DFT results

formula & symmetry & case & experimental value & functional & result \\
\hline
zincite (OZn) & - & point defect N$_\text{O}$ & - & DFT (r2SCAN) & defect formation energy at mid-gap under the most favorable growth conditions 2.36 eV \\
zinc-blende ZnSe & F-43m & - & volume = 22.76 Å³/atom (diffraction) & DFT (r2SCAN) & cell volume per atom 22.7 Å^3/atom \\